First-principles data

1. CoFe₆Ge₆Ti₄ in Im-3m: DFT (PBE) maximum atom-resolved spin moment 1.110 Bohr magnetons
2. AuPtSi₃V in Pmc2₁: DFT (PBE) maximum atom-resolved spin moment 0.000 Bohr magnetons
3. O₃TiV in R-3: DFT (PBE) maximum atom-resolved spin moment 1.567 Bohr magnetons
4. NaCr2NbO6 in R3: r2SCAN meta-GGA maximum atom-resolved spin moment 2.910 Bohr magnetons
5. Cr₃Li₄Mn₃O₁₂ in F222: r2SCAN meta-GGA maximum atom-resolved spin moment 3.420 Bohr magnetons
6. rhombohedral Cr2S3 in R-3: DFT (PBE) (remark: not the ground state) maximum atom-resolved spin moment 2.801 Bohr magnetons [measured: ordered moment = 1.36 μB (β, for Cr, 4.2 K, Cr II site)]
7. cobalt chromite (CoCr₂O₄) in F-43m: r2SCAN meta-GGA maximum atom-resolved spin moment 2.888 Bohr magnetons
8. BaO₆Ru₂Sr in Fm-3m: DFT (PBE) (remark: doubtful) maximum atom-resolved spin moment 1.196 Bohr magnetons
9. H₂MnO₂ in C2/m: rev-vdW-DF2 maximum atom-resolved spin moment 4.467 Bohr magnetons [measured: H2MnO2 (trigonal, P-3m1): ordered moment = 4.9 μB (for Mn, 4.2 K)]
10. Cr₃Fe₄O₁₂Sr in Im-3: PBE+U maximum atom-resolved spin moment 4.210 Bohr magnetons
11. CrTaO4 in I41md, spins alternating (001) planes: DFT (PBEsol) maximum atom-resolved spin moment 2.644 Bohr magnetons, ΔE vs. ferromagnetic start 9.83 meV per Cr atom
12. AsCe₂N in P3m1: DFT (PBEsol) maximum atom-resolved spin moment 0.796 Bohr magnetons
13. FeNaO₆Sn₂ in C2/c, -0.8% biaxial strain in the (001) plane: optB88-vdW (remark: not the ground state) maximum atom-resolved spin moment 4.023 Bohr magnetons
14. trirutile cobalt tantalate, spins alternating (001) planes: r2SCAN meta-GGA maximum atom-resolved spin moment 2.687 Bohr magnetons, total energy with respect to the ferromagnetically initialised solution 1.42 meV per Co atom
15. Cr₂I₂OS in Pmm2, at 1 GPa: B3LYP maximum atom-resolved spin moment 3.071 Bohr magnetons
16. vanadium diselenide (VSe₂), two-dimensional (2D) nanosheet, +2% biaxial strain in its plane: HSE06 hybrid DFT (remark: doubtful: the run may have ended in a false, metastable or unconverged electronic or spin state) maximum atom-resolved spin moment 1.321 Bohr magnetons
17. sodium ferrite (NaFeO₂) in C2/m, -2% biaxial strain in the (001) plane: DFT (PBEsol) maximum atom-resolved spin moment 3.461 Bohr magnetons, strain energy per atom 7.708 meV/atom [measured: unstrained NaFeO2 (β, Pna21): ordered moment = 4.2 μB (for Fe, 290 K)]
18. CrF₆LiZn in P-31c: r2SCAN meta-GGA maximum atom-resolved spin moment 2.870 Bohr magnetons
19. ferrous fluoride (FeF₂) in P4₂/mnm: mBJ maximum atom-resolved spin moment 3.769 Bohr magnetons [measured: ordered moment = 4.05 μB (rutile, powder, for Fe, neutron diffraction)]
20. vanadium ditelluride (VTe₂), two-dimensional (2D) nanosheet, on the lattice of MoTe2: DFT (PBEsol) maximum atom-resolved spin moment 0.821 Bohr magnetons
21. Cr₂GeI₂Pb, two-dimensional (2D) nanosheet: DFT (PBE) maximum atom-resolved spin moment 3.922 Bohr magnetons
22. Eu₂Ge₂Ni₃ in Pmma: PBE+U maximum atom-resolved spin moment 6.750 Bohr magnetons
23. CuFeC2O6 in R-3: B3LYP maximum atom-resolved spin moment 3.955 Bohr magnetons
24. CaMnO₄Sn in Imma: DFT-LDA maximum atom-resolved spin moment 4.372 Bohr magnetons
25. Al₂GdO₆Yb in P-3m1, at 10 GPa: HSE06 hybrid DFT (remark: 4f moments left out) maximum atom-resolved spin moment 6.830 Bohr magnetons
26. AlBiFe₂O₆ in R3, +1.2% shear strain between [1-100] and [0001]: DFT-LDA maximum atom-resolved spin moment 3.882 Bohr magnetons
27. CrO₈ScV₂ in C2/m: PBE+U maximum atom-resolved spin moment 2.910 Bohr magnetons
28. Co₅Eu₂Mn₁₂ in R-3m: PBE+U maximum atom-resolved spin moment 6.660 Bohr magnetons
29. MnNi in Amm2, +1% uniaxial strain along [010]: DFT (PBEsol) maximum atom-resolved spin moment 1.994 Bohr magnetons, strain energy per atom 0.658 meV/atom, longitudinal stress in uniaxial tension (+) or compression (−) 1.933 GPa
30. CdMnSe₂ in Cm: rev-vdW-DF2+U maximum atom-resolved spin moment 4.501 Bohr magnetons
31. TiIrBr6 in C2: PBE+D3(BJ) maximum atom-resolved spin moment 0.742 Bohr magnetons
32. Sr3VSn2O9 in C2/c: r2SCAN meta-GGA maximum atom-resolved spin moment 0.980 Bohr magnetons